DFT results

AuLiBrI [P3m1] was studied in PET-MAD-S 1.6+D3(BJ) (machine-learned potential), where its volume equals 29 Å³/atom.
ZrTiSiGe [Pmmm] (+1% strain applied along the [001] axis) was studied in PBE, where its volume equals 17 Å³/atom.
Within r2SCAN, ScYO3 [Cm] is found to have a volume of 14 Å³/atom.
Na3SbS3 [R3c] was studied in PET-OMAD-S (machine-learned potential), where its volume equals 22 Å³/atom.
Within PBE, GeCSi10 [Cm] is found to have a volume of 19 Å³/atom.
Within PET-MAD-S 1.6+D3(BJ) (machine-learned potential), Al4As3Sb [Amm2] is found to have a volume of 24 Å³/atom.
SrPbO3 [Pm-3m] was studied in PBEsol, where its volume equals 15 Å³/atom. As measured, SrPbO3 (Pnma) has a volume of 14.54 Å³/atom (diffraction).
Within PBE, Li2TaNbO6 [P4/m] (at a pressure of 4 GPa) is found to have a volume of 11 Å³/atom.
w-BN [P63mc] (-1.6% isotropic strain within the (11-20) plane) was studied in vdW-DF-cx, where its volume equals 6 Å³/atom. Experimentally, unstrained BN (F-43m) has a volume of 5.91 Å³/atom (diffraction).
Within SevenNet-l3i5 (machine-learned potential), Pb2ZrHfO6 [P4/mmm] is found to have a volume of 15 Å³/atom.
Within GFN1-xTB (tight binding), ordered Ge0.9375Si0.0625 [P3m1] (-1.2% isotropic strain within the (0001) plane) is found to have a volume of 24 Å³/atom.
NiAg [P-6m2] was studied in EAM (force field), where its volume equals 15 Å³/atom.
MoSi2-type Hf2Cu [I4/mmm] was studied in vdW-DF-C09, where its volume equals 18 Å³/atom. Measurements on Hf2Cu (I4/mmm) find a volume of 18.64 Å³/atom (diffraction).
Within MACE-MPA-0 (machine-learned potential), PdCuSn8 [C222] (-2.4% strain applied along the [100] axis) is found to have a volume of 25 Å³/atom.
MoHfSiN [R3m] was studied in PBEsol, where its volume equals 14 Å³/atom.
ordered WS0.5Se1.5 [Pmn21] (-1.5% isotropic strain within the (001) plane) was studied in GFN1-xTB (tight binding), where its volume equals 18 Å³/atom.
Within PET-OMat-S (machine-learned potential), Li16TaNbP8O [R3] (+1% isotropic strain within the (0001) plane) is found to have a volume of 16 Å³/atom.
Within GFN1-xTB (tight binding), Pb3CdTe4 [Imma] is found to have a volume of 30 Å³/atom.
MgZn2O3 [Cm] (ordered Cm structure with 44% unlike-atom pairs) was studied in rigid-ion Morse (force field), where its volume equals 12 Å³/atom.
BaSrTi2O6 [Cm] (-1% isotropic strain within the (001) plane) was studied in MACE-MPA-0+D3(BJ) (machine-learned potential), where its volume equals 12 Å³/atom.
Within PBE, ordered Cd0.5Hg0.5Se [P-4m2] (-0.5% isotropic strain within the (001) plane) is found to have a volume of 30 Å³/atom.
HfGeZr2S8 [C222] was studied in PBE, where its volume equals 24 Å³/atom.
Within rev-vdW-DF2, CoPSe3 [R-3] is found to have a volume of 20 Å³/atom.
Within AM05, Mn3CuF8 [P2/m] is found to have a volume of 12 Å³/atom.